{"formula": "K2PtO2", "sg": "No. 36", "xc": "DFT (r2SCAN)", "volume [Å³/atom]": 16.7}
{"formula": "B19 TiAu", "sg": "No. 51", "case": "+0.5% (001) biaxial strain", "xc": "DFT (r2SCAN)", "mean Fermi velocity [10⁵ m/s]": 3.652, "spin polarisation near the Fermi level [%]": 9.81, "largest spin moment on one atom [μB]": 1.002, "energy relative to the unstrained cell [meV/atom]": 0.634, "mean in-plane stress, positive in tension [GPa]": 1.064, "observed": "unstrained TiAu (orthorhombic Pmma): ordered moment 0.15 μB (for Ti, neutron diffraction)"}